DFT results

We ran r²SCAN on B2 Cd1 Cu2 O6 (P2_1/c, #14) and found that its V/N is 11 Å³ per atom. Measurements on it find a volume of 10.79 Å³/atom (diffraction).